DFT results

[r2SCAN, Reuss's bound, as under hydrostatic pressure] matlockite-type BrFPb: K0 = 33 GPa
[revPBE+D3] buetschliite (C2CaK2O6): shear modulus (isotropic average) = 21.5 GPa, E_iso = 55.7 GPa, ν_iso = 0.294, elastic stiffness constant C11 = 116 GPa, elastic stiffness constant C12 = 36.4 GPa, elastic stiffness constant C13 = 24.7 GPa
[HSE06+D3] As2Mn2Zn [P-3m1] (remark: D3 may have made this false): site-resolved spin magnetic moment of Mn = 4.16 Bohr magnetons
[r2SCAN+D3] cyanospinel C4K2N4Zn: K0 = 20 GPa
[B3LYP] B2H4O4 [P2_1/c] (remark: it relaxed far from the starting structure): calculated direct band gap = 7.01 eV
[SCAN] vacancy-ordered double perovskite Cs2TeBr6 [Fm-3m]: formation energy from the elements = -1.25 eV atom⁻¹
[PBE0] La2O2Te [I4/mmm]: calculated bandgap energy = 3.44 eV
[r2SCAN] rhombohedral perovskite Cl3CsGe: lattice constant a = 7.743 Å, unit-cell parameter c = 9.498 Å
[r2SCAN with independent particles and HSE06's gap, where absorption reaches 1 per μm] wurtzite ZnO [P63mc], on the r2SCAN structure: calculated optical bandgap (Eg^opt) = 2.55 eV [expt.: band gap 3.3 eV (hexagonal)]
[vdW-DF-cx] Cu3N [Pm-3m]: mean atomic volume = 13.6 Å³/atom [expt.: volume 13.87 Å³/atom (diffraction)]
[G₀W₀@PBE] N8Si5Sr2 [Pmn2_1], r2SCAN-optimized structure: calculated direct band gap = 4.90 eV [expt.: optical gap 4.4 eV (approximate, reflection spectrum)]
[PBEsol] Ag2In2GeSe6 [Cc]: formation energy from the elements = -0.32 eV atom⁻¹